{"compound": "α-Hg2MoO4", "space_group": "C2/c", "system": "sheet, 2 layers", "method": "HSE06@PBE", "ionization potential [eV]": 7.35}
{"compound": "Si3Ge2Sn(11-20) surface", "space_group": "P3m1, No. 156", "system": "H-passivated thin film, t = 4.0 Å", "method": "GGA-PBEsol", "ionization potential [eV]": 4.99}
{"compound": "diamond cubic tin(001) surface", "system": "H-passivated thin film, t = 5.0 Å", "method": "DFT-LDA", "ionization potential [eV]": 5.61}
{"compound": "magnesium zinc oxide (Mg5ZnO6)", "space_group": "C2/m, No. 12", "system": "(100) face, 19.0 Å slab", "method": "GGA-PBEsol", "ionization potential [eV]": 4.97}
{"compound": "gallium aluminum arsenide (Ga2AlAs3)", "space_group": "P3m1, No. 156", "system": "(11-20) face, 10.2 Å slab", "method": "PBE+D3(BJ)", "ionization potential [eV]": 5.05}
{"compound": "BiSb5Se3Te6", "space_group": "Cm, No. 8", "system": "2D sheet, 1L", "method": "rVV10", "ionization potential [eV]": 5.26}
{"compound": "In2GaSe2S", "space_group": "Cm, No. 8", "system": "2D sheet, 1L", "method": "PBE+D3", "remark": "doubtful", "ionization potential [eV]": 5.94}
{"compound": "wurtzite mercury telluride(10-10) surface", "system": "15.9 Å slab", "method": "r²SCAN", "ionization potential [eV]": 5.07, "measured": "HgTe (F-43m): ionisation energy = 5.5 eV (photoelectric threshold)"}
{"compound": "Bi2Sb4Se6Te3", "space_group": "C2/m", "system": "sheet, 1 layer", "method": "r²SCAN", "ionization potential [eV]": 5.61}
{"compound": "Cd2HgSeTe2(010) surface", "space_group": "Imm2, No. 44", "system": "9.2 Å slab", "method": "r²SCAN", "ionization potential [eV]": 5.49}
{"compound": "In2AlPAs2", "space_group": "P3m1", "system": "(11-20) surface, 8.4 Å film", "method": "GGA-PBE", "ionization potential [eV]": 5.17}
{"compound": "rock-salt lead telluride(001) surface", "system": "12.9 Å slab", "method": "GGA-PBEsol", "ionization potential [eV]": 4.57, "measured": "PbTe (Fm-3m): ionisation energy = 5 eV (sum of gap and electron affinity)"}
{"compound": "ordered In0.5Ga0.5S0.5Se0.5", "space_group": "R3m, No. 160", "system": "2D sheet, 1L", "method": "GGA-PBE", "remark": "doubtful", "ionization potential [eV]": 6.40}
{"compound": "LaOI", "space_group": "P4/nmm", "system": "sheet, 1 layer", "method": "DFT-LDA", "ionization potential [eV]": 6.83}
{"compound": "ordered ZnS0.6Se0.2Te0.2(100) surface", "space_group": "Imm2, No. 44", "system": "8.0 Å slab", "method": "GGA-PBE", "ionization potential [eV]": 5.19}
{"compound": "K2NiF4-type barium orthoplumbate(001) surface", "system": "6.6 Å slab", "method": "PBE+D3(BJ)", "ionization potential [eV]": 3.71}
{"compound": "wurtzite AlP", "space_group": "P63mc", "system": "(10-10) surface, 10.0 Å film", "method": "PBE0@PBE", "ionization potential [eV]": 6.54}
{"compound": "boron nitride", "system": "2D sheet", "method": "GGA-PBEsol", "ionization potential [eV]": 5.90}
{"compound": "ordered Cd0.2Zn0.8Te(100) surface", "space_group": "I-4m2, No. 119", "system": "6.6 Å slab", "method": "GGA-PBEsol", "ionization potential [eV]": 5.23}
{"compound": "α-quartz SiO2", "space_group": "P3221", "system": "(0001) surface, 11.0 Å film", "method": "HSE06@PBE", "ionization potential [eV]": 9.77, "measured": "SiO2 (amorphous): ionisation energy = 9.4 eV"}
{"compound": "SnGeSeTe", "space_group": "Pmc21", "system": "sheet, 1 layer", "method": "rev-vdW-DF2", "remark": "doubtful", "ionization potential [eV]": 4.36}
{"compound": "wurtzite MgSe", "space_group": "P63mc", "system": "(11-20) surface, 10.5 Å film", "method": "PBEsol+D3", "ionization potential [eV]": 6.21}
{"compound": "ordered Ge0.25Si0.75(11-20) surface", "space_group": "R3m, No. 160", "system": "H-passivated thin film, t = 7.8 Å", "method": "RPBE", "ionization potential [eV]": 4.64}
{"compound": "rock-salt strontium oxide(001) surface", "system": "7.8 Å slab", "method": "HSE06@PBE", "ionization potential [eV]": 4.85}
{"compound": "rock-salt SrSe", "space_group": "Fm-3m", "system": "(110) surface, 13.2 Å film", "method": "PBE0@PBE", "ionization potential [eV]": 5.15}
{"compound": "copper gallium sulfide(11-20) surface", "space_group": "P3m1, No. 156", "system": "3.7 Å slab", "method": "DFT-LDA", "ionization potential [eV]": 5.82}
{"compound": "lithium gold sulfide (Li3AuS2)", "space_group": "Ibam, No. 72", "system": "(010) face, 11.2 Å slab", "method": "HSE06@PBE", "ionization potential [eV]": 4.62}
{"compound": "Al3P2As", "space_group": "Imm2", "system": "(010) surface, 11.8 Å film", "method": "PBE+D3", "ionization potential [eV]": 5.49}
{"compound": "AsSbSeTe2", "space_group": "R3m", "system": "sheet, 3 layers", "method": "r²SCAN", "remark": "doubtful", "ionization potential [eV]": 4.72}
{"compound": "chalcopyrite zinc silicon phosphide(110) surface", "space_group": "I-42d, No. 122", "system": "5.7 Å slab", "method": "GGA-PBE", "ionization potential [eV]": 5.49}
{"compound": "rutile titanium dioxide(100) surface", "system": "9.2 Å slab", "method": "rSCAN", "ionization potential [eV]": 8.15, "measured": "TiO2 (P42/mnm): ionisation energy = 7.57 eV (single crystal, (001) face, UPS work function plus XPS valence-band edge)"}
{"compound": "ordered Mg0.5Zn0.5Se(11-20) surface", "space_group": "R3m, No. 160", "system": "8.2 Å slab", "method": "PBEsol+D3(BJ)", "ionization potential [eV]": 5.98}